First-principles data

rev-vdW-DF2 run on ZrSnPt₂S₈ [No. 164], neutral vacant S site (Vac_S) (site 4 of 4), 36-atom simulation cell, with respect to the elemental phases finished: defect formation energy = 2.16 eV
PET-OMAD-S (machine-learned potential) run on (101̄0) KNa₂ surface [No. 194], 12.7 Å thick layer finished: surface energy = 0.14 J/m2
HSE06 hybrid DFT run on (010) V₃Cu surface [No. 65], 5.8 Å thick layer finished: density of states within about 0.2 eV of the Fermi level = 0.636 states/eV per atom
HSE06 hybrid DFT run on MgZr2Pd9 [P4/mmm], neutral Zr-on-Pd antisite (site 3 of 4), 24-atom cell, from the pure elements (remark: doubtful: it includes the strain energy of another functional's geometry) finished: defect formation energy = 2.32 eV
DFT (PBEsol) run on BaFeTeO₆ [No. 149] (remark: doubtful) finished: energy of formation = -1.71 eV/atom
DFT-LDA run on In₈P₄As₃Sb [No. 156], neutral vacant P site (Vac_P) (site 3 of 4), 48-atom simulation cell, with respect to the elemental phases (remark: doubtful: it includes the strain energy of another functional's geometry) finished: defect formation energy = 2.54 eV
DFT (PBEsol) run on Ca₂Ag₂Al₅Ga [No. 38] finished: volume = 20.0 Å³/atom
r2SCAN meta-GGA run on Ca₅In₂ [No. 15], neutral vacant In site (Vac_In), In-rich limit, 28-atom supercell finished: defect formation energy = 2.47 eV
PET-OMat-S (machine-learned potential) run on CoMnS3 [P21/m] finished: volume = 15.5 Å³/atom
r2SCAN meta-GGA run on Ti₄TaAl₅ [No. 123] finished: volume = 16.1 Å³/atom
DFT-LDA run on InAl5Sb2As4 [Pm] finished: volume = 25.1 Å³/atom
r2SCAN meta-GGA run on Cu4Al3 [R3m], Zn substituting for Al (site 3 of 3), 4.76% Zn finished: lattice constant a = 2.714 Å, lattice constant c = 43.22 Å, mean distance from the doped site to its 12 nearest neighbours = 2.643 Å, change in volume per atom = -0.268 %
HSE06 hybrid DFT run on La3Zn2Al [P4/mmm], (110) surface, 7.8 Å film finished: work function = 3.11 eV
vdW-DF3-opt2 run on Hf₂Ta₂Te₃SSe₄ [No. 8] (remark: doubtful: it includes the strain energy of another functional's geometry) finished: energy of formation = -0.90 eV/atom
DFT-LDA run on Ti₂ZnAl [No. 123], neutral C interstitial defect (Cᵢ), 32-atom simulation cell, with respect to the elemental phases (remark: doubtful: it includes the strain energy of another functional's geometry) finished: defect formation energy = -0.84 eV
DFT (PBEsol) run on karelianite (V₂O₃) (remark: doubtful) finished: volume = 9.4 Å³/atom; vs experimental value: volume = 9.86 Å³/atom (diffraction)